First-principles data

Cu3Ga (Fm-3m, No. 225) / DFT-r2SCAN / volume: 12.1 Å³/atom
Cd4Si2O7F2 (P2_1/c, No. 14) / DFT-HSE06 / magnetic moment: 0.00 μB/atom
SrMgCdP2 (P2_1/c, No. 14) / DFT-r2SCAN / formation energy: -0.96 eV/atom
ilmenite NaBiO3 (R-3), (0001) surface / DFT-r2SCAN / ionization potential: 6.05 eV
Li4Zn3S5 (P-4m2, No. 115), point defect P(S) / the study of a defect (r2SCAN, along one configuration coordinate) / defect's Huang-Rhys factor: 7.4
Na3BO3 (P2_1/c, No. 14) / DFT-r2SCAN / volume: 11.9 Å³/atom [experimental value: volume 12.18 Å³/atom (diffraction)]
Zr6Ni7Sn6(010) (C222, No. 21) / DFT-r2SCAN / surface energy: 1.86 J/m2
Sc3Ni5B2 (P4/mbm, No. 127) / DFT-r2SCAN (remark: the magnetic order is undecided) / magnetic moment: 0.08 μB/atom